formula, space group, case, functional, remark, result, measured
Mg3O4Zn, P3m1, -, hybrid DFT (HSE06), -, calculated Eg^dir 3.857 eV, -
Ca3STe2, P-3m1, -, PET-OMAD-S (machine-learned potential), -, shear modulus (VRH average) 28.66 GPa; Hill Young's modulus EH 70.72 GPa; elastic stiffness constant C11 77.59 GPa; elastic stiffness constant C12 23.61 GPa; elastic stiffness constant C13 30.09 GPa; elastic stiffness constant C33 75.92 GPa, -
HfCuZn2, F-43m, -, WC, -, density of electronic states g(E) within roughly 0.2 eV on either side of the Fermi level 0.334 states/eV per atom; mean Fermi speed 7.064 10⁵ m/s, -
SnVGe2, Pmc21, on the lattice of SnSiGe2, PBEsol+DMFT, -, calculated band gap 0.00 eV, -
AgAuRhSc, Pmmm, -, rev-vdW-DF2, -, density of electronic states g(E) within roughly 0.2 eV on either side of the Fermi level 0.134 states/eV per atom, -
PPdSc, F-43m, -, RPA@r²SCAN, -, E_f -1.06 eV per atom, -
RuSiZr, Pnma, -, PET-OMAD-S (machine-learned potential), -, bulk modulus 176 GPa, -
HgPbSe2, Pmc21, -, DFT-PBEsol, -, conduction-band effective mass 0.45 m0, -
Na2AgAsSe4, I-4, -, DFT-PBEsol, doubtful, conduction-band effective mass 0.24 m0, -
NiAs-type barium monoxide, P63/mmc, -, DFT (r2SCAN), without LO-TO splitting, highest phonon wavenumber at q = 0 (without LO–TO splitting) 432 cm^-1, BaO (Fm-3m): highest zone-centre phonon = 146 cm⁻¹ (infrared TO mode)
Ba2SeS2, C2/m, -, DFT (r2SCAN), doubtful: the cell and its end members may not have kept one structure, ΔE_mix vs. P-1 Ba2Se3 and P-1 Ba2S3 -37.75 meV per atom, -
InPd, P6/mmm, -, PBEsol+DMFT, -, largest long-lived d-shell local moment in the paramagnetic state 0.024 μ_B; maximum instantaneous local moment of a d shell 0.697 μ_B; m*/m_band 1.016, -
PtSi2, Fm-3m, lattice parameters set to NiSi2 values, revTPSS, -, density of electronic states g(E) within roughly 0.2 eV on either side of the Fermi level 0.284 states/eV per atom; mean Fermi speed 5.604 10⁵ m/s, -
Hf4N3O, Cmmm, -, hybrid DFT (HSE06), -, E_f -1.86 eV per atom, -
AgPt7Ge2, Cm, -, DFT-PBEsol, -, E_f -0.18 eV per atom, -
AuGa5, P-62m, -, DFT-PBEsol, -, E_f -0.01 eV per atom, -
CdGaAsS, R3m, +1% biaxial strain in the (0001) plane, PET-OMAD-S+D3(BJ) (machine-learned potential), -, cell volume per atom 23.2 Å³/atom, -
Al4Nb5TiW2, I4mm, +3.6% [110]/[001] shear strain, DFT-PBEsol, -, density of electronic states g(E) within roughly 0.4 eV on either side of the Fermi level 0.747 states/eV per atom; E(ε) − E(0) 4.626 meV per atom; shear component of the stress tensor 2.531 GPa, -
alpha-zinc diphosphide, -, under uniaxial strain of -1.5% in the [001] direction, DFT (r2SCAN), -, softest optical mode frequency at q = 0 (negative if unstable) 60.11 cm^-1; one-third of the trace of the high-frequency dielectric tensor 9.040; directionally averaged long-wavelength refractive index 3.007, "unstrained ZnP2 (P41212): refractive index = 3.115 (single crystal, at 632.8 nm, along c, 293 K)"
SnGe3Pb6, I-4m2, -, DFT (r2SCAN), without LO-TO splitting, highest phonon wavenumber at q = 0 (without LO–TO splitting) 180 cm^-1, -
MnRh2Sn, I4/mmm, -, MS0, -, density of electronic states g(E) within roughly 0.4 eV on either side of the Fermi level 0.272 states/eV per atom; highest spin magnetic moment among all atomic sites 4.011 μ_B, -
Al8CaCdO14, C2, under uniaxial strain of +0.75% in the [010] direction, DFT-PBEsol, -, softest optical mode frequency at q = 0 (negative if unstable) 37.59 cm^-1; one-third of the trace of the high-frequency dielectric tensor 2.983; directionally averaged long-wavelength refractive index 1.727, -
Hg3MgTe5Zn, R3m, -, PET-OMAD-S (machine-learned potential), without LO-TO splitting, highest phonon wavenumber at q = 0 (without LO–TO splitting) 259 cm^-1, -
Ge2Mo3SiTi3, P-62m, "+2% uniaxial deformation along [0001], cell otherwise fixed", DFT (r2SCAN), -, softest optical mode frequency at q = 0 (negative if unstable) 117.9 cm^-1, -
Cd2MgO7Zn4, Cm, (001) in-plane biaxial strain of -1%, hybrid DFT (HSE06), -, calculated Eg^dir 2.454 eV; E(ε) − E(0) 1.646 meV per atom; mean in-plane normal stress in the tension-positive convention -2.497 GPa, -
infinite-layer SrCuO2, P4/mmm, -, DFT (r2SCAN), doubtful, Drude plasma energy ħω_p along the c axis 0.393 eV, -
Nb2Rh, I4/mcm, -, PET-OMat-S (machine-learned potential), -, E_f -0.21 eV per atom, -
B2BaO6Pb, R-3, "(10-10) biaxial strain, ε∥ = +3%, ε⊥ = 0", WC, -, calculated Eg^dir 2.223 eV, -
Ga2O3, Pnma, -, HSE06+BSE, -, n_BSE(589 nm) 1.959, "Ga2O3 (C2/m): refractive index = 1.84 (single crystal, at 980 nm, lower of two values)"
Hg2SSe, Pmc21, -, PET-OMat-S+D3(BJ) (machine-learned potential), -, E_f -0.17 eV per atom, -
Pd5Rh, P4/mmm, -, DFT-PBEsol, without LO-TO splitting, highest phonon wavenumber at q = 0 (without LO–TO splitting) 233 cm^-1, -
AuSbSn, P3m1, at p = 3 GPa, DFT (LDA), -, density of electronic states g(E) within roughly 0.2 eV on either side of the Fermi level 0.409 states/eV per atom; mean Fermi speed 11.76 10⁵ m/s, -